crystal; symmetry; method; volume [Å³ per atom]; lab value
PmScSiO5; P212121; r²SCAN; 12; -
copper tantalum oxide CuTaO3; R-3c; r2SCAN+rVV10; 11; -
copper aluminum phosphide Cu3AlP2; Pmm2; r2SCAN+rVV10; 15; -
YSn2O3F; Imm2; r2SCAN+rVV10; 16; -
Al2SnAs2; P21/c; r2SCAN+rVV10; 24; -
ZnHfMoO6; I41/amd; r²SCAN; 13; -
Si3N4; R-3; r²SCAN; 10; Si3N4 (P63/m): volume 10.39 Å³/atom (200 K, diffraction)
hafnium tungsten oxide HfWO5; P-1; r²SCAN; 13; -